Q: What does GGA-PBE give for a Sb dopant on a Ge site (3-fold site) in SnGe₂SeTe₂ [No. 156] (sublattice concentration 1/8)?
A: The computed gap between the highest occupied and lowest unoccupied levels is 0.000 eV.

Q: What does GGA-PBE give for ordered PbS₀.₈Se₀.₂ [No. 166] (remark: without LO-TO splitting)?
A: The maximum zone-center phonon frequency (no LO-TO splitting) is 224 cm^-1.

Task: estimate the GGA-PBEsol result for an In₈CuAu(010) slab [No. 21] (17.9 Å thick film).
Answer: E_vac − E_F 3.97 eV

Task: estimate the r²SCAN result for a sheet of MoSSe [No. 186] (2 ML) (remark: doubtful).
Answer: conduction band minimum below the vacuum level 5.11 eV

Task: estimate the GGA-PBE result for ordered In₀.₅Al₀.₅N [No. 31].
Answer: average volume per atom 13.1 Å³ per atom

Task: estimate the DFT-LDA result for a sheet of TaSTe [No. 160] (2 ML) (remark: doubtful).
Answer: E_vac − E_F 4.46 eV

Q: What does PET-OMat-S (machine-learned potential) give for Ag₂Mg [No. 227]?
A: The compression modulus is 65 GPa.

Task: estimate the DFT-LDA result for an InGaAsBi(11-20) slab [No. 160] (13.2 Å thick film).
Answer: computed E_gap 0.24 eV

Task: estimate the DFT-LDA result for a β-Si₃N₄(0001) slab (4.4 Å thick film).
Answer: computed E_gap 1.24 eV
As measured, bulk Si3N4 (amorphous) has a band gap of 5.0 eV (298 K).

Q: What does SevenNet-l3i5 (machine-learned potential) give for ferroelectric NaNO₂?
A: The average volume per atom is 14.0 Å³ per atom.
When it is measured, the volume is 13.83 Å³/atom (diffraction).

Q: What does r²SCAN give for ordered Ta₀.₈Nb₀.₂C [No. 12] (remark: doubtful: the k-mesh, or the interpolation on it, may be too coarse)?
A: The lattice parameter along the a axis is 5.475 angstrom and the cell parameter along the b axis is 3.159 angstrom.

Q: What does r²SCAN give for a neutral Pb-site vacancy (site 2 of 2) in Pb₂La₃Ca₃ [No. 166] (32-atom simulation cell)?
A: The density of states N(E) averaged over approximately E_F ± 0.4 eV is 0.854 states/eV per atom.